Calculated properties

Ti3GaN4 (Pm-3m)
functional: DFT-LDA
density of states within about 0.2 eV of the Fermi energy: 0.444 states/eV per atom

Zr3CN2 (Immm)
functional: DFT (PBEsol)
density of states within about 0.2 eV of the Fermi energy: 0.286 states/eV per atom

B20 manganese monosilicide
functional: DFT-LDA
density of states within about 0.2 eV of the Fermi energy: 0.662 states/eV per atom
spin polarisation in the vicinity of the Fermi level: -41.48 %
largest on-site spin moment: 1.042 μ_B
experimental value: ordered moment 0.4 μB (B20, for Mn, approximate, helical ordered state)

HfWO4 (P4/mmm)
functional: DFT (PBE)
density of states within about 0.2 eV of the Fermi energy: 0.773 states/eV per atom

Nb2Si (Fm-3m)
functional: r²SCAN+rVV10
density of states within about 0.2 eV of the Fermi energy: 0.648 states/eV per atom
average Fermi velocity: 5.811 10⁵ m/s

ZrTiSi4 (F222), ε_biax = +1.6% in the (010) plane, all other strains zero
functional: DFT (PBE)
density of states within about 0.2 eV of the Fermi energy: 0.367 states/eV per atom
energy difference ΔE with respect to the unstrained lattice: 9.740 meV atom⁻¹
mean in-plane normal stress in the tension-positive convention: 6.026 GPa

NbRuO4 (Cmmm), +1% biaxial strain in the (010) plane, other dimensions held
functional: DFT (PBEsol)
density of states within about 0.2 eV of the Fermi energy: 0.704 states/eV per atom
energy difference ΔE with respect to the unstrained lattice: 4.391 meV atom⁻¹
mean in-plane normal stress in the tension-positive convention: 6.733 GPa

ZrVW (Imma), (001) plane strained biaxially by -1%
functional: rev-vdW-DF2
density of states within about 0.2 eV of the Fermi energy: 1.117 states/eV per atom
energy difference ΔE with respect to the unstrained lattice: 2.208 meV atom⁻¹
mean in-plane normal stress in the tension-positive convention: -2.203 GPa

Ag2Hf2O5 (P4/mmm)
functional: RPBE
remark: doubtful
density of states within about 0.2 eV of the Fermi energy: 0.042 states/eV per atom

NbMoS4, freestanding sheet
functional: DFT (PBEsol)
density of states within about 0.2 eV of the Fermi energy: 0.487 states/eV per atom

KFe2BiAs (I4mm), (100) plane strained biaxially by +2.25%
functional: WC
density of states within about 0.2 eV of the Fermi energy: 0.456 states/eV per atom
spin polarisation in the vicinity of the Fermi level: 9.08 %
largest on-site spin moment: 2.128 μ_B
mean in-plane normal stress in the tension-positive convention: 0.116 GPa

PtSn4 (Ccce), ε_[001] = +1.5%, uniaxial
functional: DFT (PBE)
density of states within about 0.2 eV of the Fermi energy: 0.306 states/eV per atom

L10 iron palladium, 10 GPa
functional: DFT (PBEsol)
density of states within about 0.2 eV of the Fermi energy: 0.584 states/eV per atom
average Fermi velocity: 4.969 10⁵ m/s
spin polarisation in the vicinity of the Fermi level: -55.82 %
largest on-site spin moment: 2.878 μ_B
experimental value: FePd (P4/mmm) at ambient pressure: ordered moment 3.01 μB (for Fe, extrapolated from room temperature to 0 K, by neutron diffraction)

ZrTiSe4 (R-3m)
functional: r2SCAN meta-GGA
density of states within about 0.2 eV of the Fermi energy: 0.453 states/eV per atom

RuO2, sheet
functional: r2SCAN meta-GGA
density of states within about 0.2 eV of the Fermi energy: 1.000 states/eV per atom
average two-dimensional elastic modulus E_2D: 47.32 N/m

MoGeSi (I4mm), +0.75% uniaxial strain along [001]
functional: DFT (PBEsol)
density of states within about 0.2 eV of the Fermi energy: 0.141 states/eV per atom
energy difference ΔE with respect to the unstrained lattice: 0.932 meV atom⁻¹
uniaxial stress (+ tensile, − compressive): 2.848 GPa

VTaSi2 (Pmmm), at 10 GPa
functional: DFT (PBE)
density of states within about 0.2 eV of the Fermi energy: 0.569 states/eV per atom

SnGe (F-43m)
functional: rSCAN
remark: doubtful
density of states within about 0.2 eV of the Fermi energy: 0.026 states/eV per atom

niobium ditelluride, freestanding sheet, strained -1.2% along both in-plane axes
functional: DFT (PBE)
density of states within about 0.2 eV of the Fermi energy: 1.101 states/eV per atom
energy difference ΔE with respect to the unstrained lattice: 3.168 meV atom⁻¹
avg. in-plane σ_2D (tension > 0): -0.965 N/m

Zr2InC MAX phase (P6_3/mmc), (0001) plane strained biaxially by -1%
functional: r2SCAN meta-GGA
remark: doubtful: the average over energy may be far from the value at the Fermi level itself, and can even change the other way
density of states within about 0.2 eV of the Fermi energy: 0.262 states/eV per atom

Mn2Te3 (R-3c), +1.6% biaxial strain in the (0001) plane
functional: DFT (PBEsol)
density of states within about 0.2 eV of the Fermi energy: 0.734 states/eV per atom
largest on-site spin moment: 2.903 μ_B
energy difference ΔE with respect to the unstrained lattice: 2.455 meV atom⁻¹
mean in-plane normal stress in the tension-positive convention: 1.139 GPa

CaCuOSe (Pmmm)
functional: SCAN
remark: doubtful
density of states within about 0.2 eV of the Fermi energy: 0.227 states/eV per atom

Ru2CuNi (Pmmm)
functional: WC
density of states within about 0.2 eV of the Fermi energy: 1.130 states/eV per atom
average Fermi velocity: 3.356 10⁵ m/s

ScTi3O4 (Cmmm)
functional: DFT (PBE)
density of states within about 0.2 eV of the Fermi energy: 0.538 states/eV per atom